First-principles data

## Al2 Ga3 Sb5 in R3m, No. 160, under 1.5 GPa pressure
BLYP results
calculated bandgap energy: 0.00 eV
measured: Al0.4Ga0.6Sb (alloy, F-43m): band gap = 1.16 eV (300 K, cast ingot, p-type 8.6e17 to 2.8e18 cm-3, optical)

## HgCdSSe in Pmm2
SevenNet-0 (machine-learned potential) results
average volume per atom: 28.5 Å^3/atom

## Al1 Co2 Ru1 in Fm-3m, No. 225
DFT-r2SCAN results
DOS within ~0.2 eV of EF: 0.294 states/eV per atom
average electron speed at the Fermi level: 6.829 10⁵ m/s
spin polarization near the Fermi level: 23.25 %
largest on-site spin moment: 1.699 μ_B

## Al2 Bi3 Ga1 in P3m1, No. 156
DFT-PBEsol results
enthalpy of formation: 0.09 eV per atom

## Ag3 Hg1 in Pm-3m, No. 221
MACE-MPA-0 (machine-learned potential) results
K0: 74 GPa

## CoVSi4 in R-3m
DFT-PBEsol results
crystallographic density Dx: 4.509 g/cm³
mean nearest-neighbor separation: 2.329 Å
unit-cell parameter a: 3.596 Å
lattice parameter c: 43.85 Å
average distance from the V site to its 8 nearest neighbors: 2.548 Å

## Ge1 Si5 in I-4m2, No. 119, (001) biaxial strain, ε∥ = -2.25%, ε⊥ = 0
DFT-r2SCAN results
strain energy per atom: 15.22 meV atom⁻¹
mean biaxial stress (tension positive): -5.531 GPa

## GaAlO3 in R32
GW (G0W0@PBE) results
calculated bandgap energy: 5.90 eV
measured: GaAlO3 (alloy, R-3c): band gap = 6.45 eV (film, XPS energy-loss onset)

## Mo6PtAl in Pm-3
DFT-PBEsol results
enthalpy of formation: -0.19 eV per atom

## Ag1 Au2 Sn1 in P-6m2, No. 187
WC results
DOS within ~0.2 eV of EF: 0.509 states/eV per atom
average electron speed at the Fermi level: 7.556 10⁵ m/s

## Lu1 Nb1 O4 in Cmmm, No. 65
MACE-MPA-0 (machine-learned potential) results
isotropic shear modulus μ (Hill approximation): 77.82 GPa
VRH Young's modulus: 202.8 GPa
VRH Poisson's ratio: 0.303
polycrystalline longitudinal elastic wave velocity vl: 6.268 km/s
polycrystalline transverse sound velocity: 3.332 km/s
Debye temperature derived from elastic moduli: 470.2 K

## Ag5CuSn2 in Pmm2
PET-OMAD-S (machine-learned potential) results
average volume per atom: 17.4 Å^3/atom